DFT results

Calculations on a two-dimensional crystal of 6R-tantalum disulphide (N = 2 layers) with r2SCAN meta-GGA yield an electronic density of states near the Fermi level (within about 0.2 eV) of 0.577 states/eV per atom.
Calculations on the (110) surface of TaNbC2 (space group P4/mmm) (8.9 Å film) with MACE-MPA-0 (machine-learned potential) yield a surface energy γ of 1.74 J/m2.
Calculations on the neutral Si vacancy in willemite-II trisilicon tetranitride (calculated in a cell of 28 atoms) with GGA-PBEsol yield a total spin magnetic moment of the cell of 4 Bohr magnetons and a highest spin magnetic moment among all atomic sites of 0.615 Bohr magnetons.
Calculations on C49-titanium disilicide with GGA-PBE yield an atomic volume of 14.3 A^3/atom. In experiments on TiSi2 (Fddd), the volume is 14.14 Å³/atom (diffraction).
Calculations on Ba2YTaO6 (barium yttrium tantalate) (space group Fm-3m) with GGA-PBE (remark: doubtful: it includes the strain energy of another functional's geometry) yield an enthalpy of formation of -3.23 eV per atom.
With rSCAN, we obtain for a (110) film of AlN (about 11 Å thick, with Ga for the outermost Al) an ionisation energy of 6.27 eV.
Calculations on MgCdPbO4 (space group Imma) with DFT-LDA yield an atomic volume of 12.9 A^3/atom.
Calculations on the (11-20) surface of MoRuN2 (space group P63/mmc) (4.3 Å film) with GGA-PBEsol yield an average nearest-neighbor distance of 2.025 Å, a distance between the top and bottom atomic planes of the slab of 2.734 Å and a shortest interatomic distance of 2.011 Å.